Compound, Space group, Functional, Result, observed
LuZr2N2, Immm, r2SCAN, formation energy -1.57 eV/atom, -
Pb₂Cl₃F, P2/c, HSE06, calculated band gap 4.46 eV, -
LiSrSb, Pnma, r2SCANh, calculated least direct gap 1.44 eV; density 4.36 g/cm³; energy above competing phases -80 meV/atom, -
Gd₃RbN₂F₄, P-3m1, r2SCAN+rVV10, largest atomic moment 6.94 μB; magnetisation 0.00 T; lead of parallel spins over the best other order -2 meV per magnetic atom, -
KPF₆, R-3, r2SCAN+rVV10, magnetic moment 0.00 μB/atom, -
BaLiBr₃, Cmcm, HSE06, calculated least direct gap 5.48 eV, -
CoCuRb₂Br₆, I4/mmm, r2SCAN+rVV10, calculated band gap 0.48 eV, -
CrSmO₃, Pnma, PBE, volume 11.5 Å³/atom, CrSmO3 (Pm-3m): volume 11.50 Å³/atom (diffraction)